Measurements on InTaO4 (P2/c) find a bulk modulus of 179 GPa (powder, X-ray diffraction under pressure). We ran r2SCAN meta-GGA on InTaO4 in Cmcm, orthorhombic and found that its bulk modulus is 76 GPa.
When WMoRuCo5 in C2, monoclinic is calculated with GGA-PBEsol, the E_form is -0.09 eV per atom.
When C8H18N2S4 in C2/m, monoclinic is calculated with HSE06+D3(BJ), the computed direct band gap is 3.118 eV and the orientationally averaged effective hole mass (harmonic average) is 2.608 mₑ.
When V2AlB2 in Cmmm (on the lattice of Mn2AlB2) is calculated with r2SCAN meta-GGA, the mean density of states in a window of roughly ±0.2 eV centred on E_F is 0.581 states/eV per atom, the electron spin polarization in an energy window around E_F is -1.97 % and the max. atomic spin moment m_s is 0.509 μ_B.
When Ge6SnSSe6 in R3m, rhombohedral is calculated with MACE-MPA-0 (machine-learned potential), the elastic tensor component C44 is 15.44 GPa, the VRH Poisson's ratio is 0.297, the aggregate compressional wave velocity V_P is 3.003 km s⁻¹, the polycrystalline transverse sound velocity is 1.612 km s⁻¹ and the θ_D from the mean sound velocity is 186.2 K.
When TaNb2Cu2Al7 in Cm, monoclinic is calculated with vdW-DF3-opt1, the volume per atom is 15.3 Å3/atom.
When TiAu4 in I4/m is calculated with r²SCAN+SOC, the mean density of states in a window of roughly ±0.2 eV centred on E_F is 0.626 states/eV per atom.
We ran PET-OMat-S (machine-learned potential) on Ga2Al3AsSb4 in Cm, monoclinic (remark: without LO-TO splitting) and found that its ω_max(Γ) is 329 cm⁻¹.
When unstrained SrLaCuS3 (alloy, Pnma) is measured, the band gap is 1.86 eV (diffuse reflectance). When SrLaCuS3 in Cmcm, orthorhombic (under uniaxial strain of -1.6% in the [010] direction) is calculated with GAM, the computed direct band gap is 1.878 eV.
We ran mBEEF on Ca2Pd6B in Fm-3m, cubic and found that its volume per atom is 16.0 Å3/atom.
We ran HSE06 hybrid DFT on HfZrSi2C4 in P3m1, trigonal (ε_biax = +1.5% in the (0001) plane) and found that its absorption edge at α = 10 μm⁻¹ is 1.671 eV, its reflectance R at λ = 589 nm is 35.61 %, its index of refraction at 589 nm is 3.353, its 589 nm extinction coefficient is 1.371, its index of refraction at 193 nm is 2.733 and its 193 nm extinction coefficient is 2.140.
When TiNi3Si2 in P-6m2 is calculated with GGA-PBEsol, the net magnetic moment μ is 0.05 Bohr magnetons per atom.
We ran r2SCAN meta-GGA on Rb2SnBr2I2 in I4/mmm, tetragonal and found that its computed bandgap energy is 1.30 eV.
We ran HSE06 hybrid DFT on MgScAlTe4 in I-4, tetragonal (under uniaxial strain of -1% in the [110] direction) and found that its volume per atom is 34.6 Å3/atom.
We ran rev-vdW-DF2 on ZrHfSe4 in P2/m and found that its computed direct band gap is 0.445 eV.
Experiment gives MnGe (cubic B20, P213) a bulk modulus of 106 GPa (powder, neutron diffraction under pressure). We ran r2SCAN meta-GGA on MnGe in Pm-3m, cubic (cell parameters taken from MnSi) and found that its bulk modulus is 347 GPa.